vdW-DF-cx predicts that orthorhombic intermetallic SrMgAg (space group Pnma, #62) has an average DOS within approximately ±0.4 eV of the Fermi level of 0.570 states/eV per atom. DFT-r2SCAN gives a nickel atom occupying a germanium lattice site in beta-Ge₃N₄ (space group P6₃/m, #176) (with 4.17% nickel) a total spin moment per cell of 4 Bohr magnetons and a maximum site-projected spin moment of 1.850 Bohr magnetons. DFT-HSE06 predicts that the (101̄0) surface of hexagonal intermetallic Mg₃Y₃Zn₂Al (space group P6̄2m, #189) (13.1 Å slab) has a workfunction of 3.1 eV. DFT-PBEsol predicts that Ti2MoFe (space group P4/mmm) (remark: without LO-TO splitting) has an ω_max(Γ) of 327 cm^-1. DFT-r2SCAN gives a zinc atom occupying a tin lattice site (site 3 of 3) in trigonal intermetallic Au₅InSn₆ (space group P3̄m1, #164) (sublattice concentration 1/18) (remark: doubtful: it includes the strain energy of another functional's geometry) a substitutional energy of 0.0 eV. DFT-r2SCAN gives Mo substituting for W (next to 8 Nb) in TaNb3W4 (space group Pmmm) (6.25% Mo) a lattice constant a of 3.228 Å, a length of lattice vector b of 4.563 Å, a cell parameter along the c axis of 9.124 Å, an avg. dopant–NN distance (8 neighbors) of 2.792 Å and a lattice volume change on a per-atom basis of 0.002 %. DFT-r2SCAN gives As substituting for N in La6Sn2NO (space group Fm-3m) (1 in 4) a lattice constant a of 10.31 Å, an avg. dopant–NN distance (6 neighbors) of 2.785 Å and a lattice volume change on a per-atom basis of 4.294 %. SCAN+rVV10 gives cubic Mn (space group Pm3̄n, #223) a calculated band gap of 0.0 eV. When Mn (P4132) is measured, the band gap is 0 eV (a metal, no gap).